alpha-quartz silicon(IV) oxide by r2SCAN+rVV10 (remark: doubtful: it includes the strain energy of another functional's geometry) -> ΔH_f -3.1 eV per atom [lab value: formation enthalpy -910.7 kJ/mol (alpha quartz, single crystal, 298.15 K)]
chalcopyrite lithium gallium ditelluride by PBEsol -> D_calc 4.673 g/cm^3, avg. NN distance r_NN 2.652 Å, lattice parameter a 6.334 Å, c 11.76 Å, mean separation ⟨d⟩ between lithium and its 4 closest neighbors 2.736 Å [lab value: a = 6.338, c = 11.701 Å (chalcopyrite, 300 K, powder XRD)]